Calculated properties

Formula	Space group	System	Functional	Remark	Magnetization M [μB/atom]	experiment
trigonal VInTlO₄	P3̄m1, trigonal	-	r2SCAN	-	0.00	-
hexagonal Pt₂Co₅SiGe₃	P6̄m2, hexagonal	under an applied pressure of 6 GPa	r2SCAN	-	0.56	-
monoclinic NiCo₆Fe₇	P2/m, monoclinic	+0.5% biaxial strain parallel to (001)	revPBE	-	2.23	-
Cu3Au-type Ni₃Pt	-	-	PBEsol	-	0.60	saturation moment per atom = 0.38 μB (Cu3Au type (L1_2), ordered, annealed, ordered; extrapolated to 0 K)
tetragonal Ni₃Pt₃CoMn	P4̄m2, tetragonal	-	r2SCAN	-	1.18	-
rhombohedral NiCr₃O₆	R3, rhombohedral	-	PBE	not the ground state; doubtful	1.00	-
orthorhombic CoCaCO₄	Ccc2, orthorhombic	-	r2SCAN	-	0.00	-
FeNiO2	P4/mmm	-2.25% biaxial strain in the (001) plane, other dimensions held	PBE	-	1.50	-
GdRh3B	Pm-3m	-2.4% uniaxial strain along [001]	PBEsol	-	1.40	unstrained GdRh3B (cubic perovskite, Pm-3m): saturation moment per atom = 1.374 μB (ceramic, 2 K, isothermal magnetisation)
AgVO2	P41212	-	PBE+U	-	0.50	-
orthorhombic Ni₂Pt₃MnCr₂	Cmmm, orthorhombic	-	LDA	not the ground state	0.75	-
PdNi	R-3m	+2% biaxial strain in the (0001) plane	r2SCAN	-	0.58	-